Computed values

Crystal  Symmetry  Case  Theory  Remark  Result  expt.
2H-GaAs  -  -  HISS  -  volume per atom 22.4 A^3/atom  GaAs (F-43m): volume 22.59 Å³/atom (diffraction)
KGaGeSe₂S₂  C2  -  PBEsol+D3(BJ)  -  calculated energy gap 2.02 eV  -
NbN  Pm-3m  -  r2SCAN+SOC  -  volume per atom 12.7 A^3/atom  NbN (Fm-3m): volume 10.50 Å³/atom (diffraction)
iron aluminum fluoride (FeAlF₅)  Immm  -  r²SCAN  -  net spin moment 0.57 μB per atom  -
Ti₄Al₃ intermetallic  P6/mmm  applied [11̄00]–[0001] shear of +4.5%  HISS  without LO-TO splitting  ω_max(Γ) 508 cm-1  -
ilmenite ZnSnO₃  -  +3.6% axial strain along [0001] at fixed cross-section  HSE  without LO-TO splitting  ω_max(Γ) 625 cm-1  -
In2GaAlAs4  P3m1  -  HSE  -  volume per atom 25.7 A^3/atom  -
hafnium silicide (HfSi)  Cmcm  -  vdW-DF3-opt2  doubtful  average electron speed at the Fermi level 5.230 10⁵ m/s  -